With r2SCAN, we obtain for YTa₂NbO₆ (Cmcm) a volume of 13 Å³ per atom.
Calculations on W3MoAl4B4 (Amm2) with r2SCAN yield a volume of 12 Å³ per atom.
With r2SCAN+rVV10, we obtain for NaSc2PS2 (R-3m) a volume of 20 Å³ per atom.
Calculations on chalcopyrite AgGaTe₂ with r2SCAN yield a volume of 31 Å³ per atom. In the lab, AgGaTe2 (I-42d) shows a volume of 29.51 Å³/atom (diffraction).
With HSE06, we obtain for PtSiS (Pca2₁) a volume of 16 Å³ per atom.
Calculations on Na₃Sm₄BiRh₅Ta₃O₂₄ (P2₁/m) with r2SCAN yield a volume of 12 Å³ per atom.
With HSEsol, we obtain for NaTiOF₃ (P2₁/c) a volume of 13 Å³ per atom.
With HSE06+D3, we obtain for 4H-SnS₂ a volume of 22 Å³ per atom.
With r2SCAN+rVV10, we obtain for BaAgBiSe₃ (P2₁/m) a volume of 29 Å³ per atom.
With r2SCAN, we obtain for Ga3Al7Se15 (Cc) a volume of 25 Å³ per atom.
With r2SCAN, we obtain for Sc₃Bi₂Se (Fddd) a volume of 25 Å³ per atom.
With optB86b-vdW, we obtain for Ba4ZnGaN4 (Cmmm) a volume of 22 Å³ per atom.
Calculations on RbBaTiTaO₆ (Cmc2₁) with r2SCAN yield a volume of 14 Å³ per atom.
With r2SCAN, we obtain for Ca₄MgS₅ (I4/m) a volume of 22 Å³ per atom.
With r2SCAN, we obtain for Cs₄BaSr₃As₄O₁₂ (P1) a volume of 22 Å³ per atom.
Calculations on Zn₁₂(NH₂)₁₂ClF₁₁ (Cm) with r2SCAN yield a volume of 12 Å³ per atom.
With r2SCAN+rVV10, we obtain for LiGaGe₂Si₅As₂ (P2₁/m) a volume of 21 Å³ per atom.
Calculations on WSb₂ (C2/m) with r2SCAN+rVV10 yield a volume of 21 Å³ per atom.
Calculations on Ag₂CdGeTe₄ (I4̄2m) with HSE06+D3 yield a volume of 31 Å³ per atom.
Calculations on Sc5GaGe2 (Cmcm) with r2SCAN yield a volume of 20 Å³ per atom.
Calculations on Y₂Sc₃Se₅ (R3̄m) with r2SCAN yield a volume of 22 Å³ per atom.
With r2SCAN, we obtain for BaSr₃Eu₂Mg₂Si₄O₁₆ (P2/c) a volume of 13 Å³ per atom.
Calculations on Cs4Ba3Bi(CO3)4SeF3 (Pmm2) with rev-vdW-DF2 yield a volume of 20 Å³ per atom.
Calculations on BaMgPt₂O₆ (P6₃/mcm) with r2SCAN yield a volume of 15 Å³ per atom.